- In2GaPBi2 (No. 119): r²SCAN D(E) averaged from about 0.2 eV below to about 0.2 eV above E_F 0.041 states/eV per atom, arithmetic mean of the Voigt and Reuss shear moduli 23.33 GPa, Young's modulus (Voigt–Reuss–Hill average) 59.99 GPa, elastic stiffness constant C11 83.06 GPa, elastic stiffness constant C12 21.07 GPa, elastic stiffness constant C13 35.73 GPa
- Ag2CuIn2 (C2/m), +3% biaxial strain in the (010) plane: r²SCAN lattice parameter along the a axis 11.23 angstrom, lattice constant b 2.946 angstrom, c-axis length 7.462 angstrom, ρ 8.750 g/cm3, ⟨d_NN⟩ 2.720 angstrom, shortest center-to-vertex distance in the Cu coordination polyhedron 2.700 angstrom
- Ta3NbMo2 (No. 139), I4/mmm ordering, 67% unlike pairs: rSCAN (remark: doubtful: it includes the strain energy of another functional's geometry) formation energy -0.1 eV per atom
- RbBrF2 (No. 166): vdW-DF-cx CBM effective mass 1.23 m_e
- Mg2As2O7 (No. 2): r²SCAN average volume per atom 12 A^3/atom; vs experiment: Mg2As2O7 (C2/m): volume = 11.77 Å³/atom (diffraction)
- RuInO4 (P21/c): r²SCAN magnetization M 0.5 μB per atom
- In2MnZnF6 (No. 225), -2% uniaxial strain parallel to [110]: HSEsol maximum site-projected spin moment 4.431 μB
- Pt2Pd3Ni3 (No. 47): HSE (remark: doubtful) formation energy -0.2 eV per atom